We ran PET-OMat-S (machine-learned potential) on Fe2HfYCGe2 (Cm) (at a pressure of 7.5 GPa) and found that its volume is 14.4 Å3/atom.
When ZrSe3 (Cmcm) (at 3 GPa) is calculated with rev-vdW-DF2, the volume is 21.9 Å3/atom. Experimentally, ZrSe3 (P21/m) at ambient pressure has a volume of 23.74 Å³/atom (diffraction).
When ordered Zr0.5Hf0.5Ga2 (P6/mmm) is calculated with PBEsol, the volume is 17.1 Å3/atom.
We ran HSE06 on In2BiYO6 (P-6m2) and found that its volume is 14.6 Å3/atom.
When Ca2MgHgAs4 (I-4m2) is calculated with r2SCAN, the volume is 22.7 Å3/atom.
When AgSc5S8 (F-43m) (+1% (111) biaxial strain) is calculated with PBEsol, the volume is 21.6 Å3/atom.
We ran PBEsol on GaCuMg4 (I422) (at a pressure of 2 GPa) and found that its volume is 18.2 Å3/atom.
We ran HSE06 on Al2In4P5As (P3m1) (-0.8% (0001) biaxial strain) and found that its volume is 24.0 Å3/atom.